We ran r2SCAN+U on MnWF₅ (No. 38) and found that its formation energy per atom is -2.61 eV per atom.
When Na₂MnF₄ (No. 147) is calculated with r2SCAN meta-GGA, the mass density is 3.11 g/cm^3, the energy relative to competing phases is 36 meV per atom and the crystal binding energy relative to isolated atoms is 4.17 eV per atom.
When α-silver(II) fluoride (No. 61) is calculated with HSE06 hybrid DFT, the calculated direct gap E_g^dir is 2.68 eV. Experiment gives it a band gap of 2.2 eV (alpha-AgF2, ceramic, spectroscopic ellipsometry).
When NiAs-type chromium(II) selenide is calculated with r2SCAN+rVV10, the net magnetization is 2.00 μB per atom.
We ran HSE06 hybrid DFT on PbCuScS₃ (No. 63) and found that its calculated energy band gap is 2.05 eV.
We ran r2SCAN+U on sodium ferrite (NaFeO₂) (No. 146) and found that its cell volume per atom is 16.0 Å^3/atom. Experimentally, NaFeO2 (Pna21) has a volume of 13.60 Å³/atom (diffraction).
We ran r2SCAN meta-GGA on TlCuTe (No. 62) and found that its formation energy per atom is -0.20 eV per atom.
When RbNaPtSe₂ (No. 36) is calculated with r2SCAN+rVV10, the mass density is 5.89 g/cm^3, the energy relative to competing phases is 31 meV per atom and the crystal binding energy relative to isolated atoms is 3.66 eV per atom.
When BaRh₅Sb₃ (No. 63) is calculated with r2SCAN meta-GGA, the cell volume per atom is 20.5 Å^3/atom.
When CaAl₂Se₄ (No. 166) is calculated with HSEsol, the formation energy per atom is -1.27 eV per atom.
When UCo₃B₂ (No. 191) is calculated with r2SCAN meta-GGA, the net magnetization is 0.27 μB per atom.
We ran r2SCAN meta-GGA on PdHg₂Pb₂ (No. 128) (treated as non-magnetic) and found that its formation energy per atom is -0.10 eV per atom.
We ran r2SCAN+rVV10 on TlSnF₃ (No. 9) and found that its mass density is 6.63 g/cm^3, its energy relative to competing phases is 21 meV per atom and its crystal binding energy relative to isolated atoms is 3.93 eV per atom.
We ran HSE06 hybrid DFT on Ca₃Ti₂O₇ (No. 139) and found that its calculated direct gap E_g^dir is 3.86 eV. Measurements on Ca3Ti2O7 (Cmc21) find a band gap of 3.94 eV (single crystal, 300 K, optical absorption).
We ran r2SCAN+rVV10 on TlHgCl₃ (No. 62) and found that its calculated energy band gap is 2.76 eV. Experiment gives it a band gap of 2.74 eV (single crystal, 292 K, optical absorption edge).
When Y4CuCo3O12 (P-1) is calculated with r2SCAN+U, the maximum on-site magnetic moment is 0.94 μB, the magnetization is 0.11 T and the energy gain of the FM state over the most stable alternative spin configuration is 44 meV per magnetic atom.
When Cs₂Au₂CdAs₂ (No. 12) is calculated with r2SCAN meta-GGA, the net magnetization is 0.00 μB per atom.
We ran r2SCAN with spin-orbit coupling on SbAsS₃ (No. 14) and found that its r2SCAN spin splitting at the valence band maximum is 0.000 meV, its Rashba parameter at the VBM (r2SCAN) is 0.00 eV Å, its spin splitting at the bottom of the conduction band with the r2SCAN meta-GGA is 0.000 meV, its Rashba parameter at the conduction band minimum (r2SCAN) is 0.00 eV Å and its r2SCAN VBM valley splitting is 0.000 meV.
When Rb2Fe2O3Se (R32) is calculated with r2SCAN meta-GGA, the maximum on-site magnetic moment is 3.39 μB, the magnetization is 0.00 T and the energy gain of the FM state over the most stable alternative spin configuration is -508 meV per magnetic atom.
We ran r2SCAN+rVV10 on Cs₂Bi₂MnS₅ (No. 62) and found that its net magnetization is 0.00 μB per atom.
We ran rev-vdW-DF2 on CdInS₂Cl (No. 156) and found that its calculated band gap E_g of an isolated single layer is 1.04 eV.
We ran HSE06 hybrid DFT on Cs₂(OH)₂·H₂O (No. 5) and found that its calculated energy band gap is 5.40 eV.
When CoSe (P4/nmm) is calculated with DFT (PBEsol), the cell volume per atom is 17.1 Å^3/atom. Experiment gives CoSe (P63/mmc) a volume of 15.12 Å³/atom (diffraction).
When cesium hexafluorobismuthate (CsBiF₆) (No. 63) is calculated with DFT (PBE), the net magnetization is 0.00 μB per atom.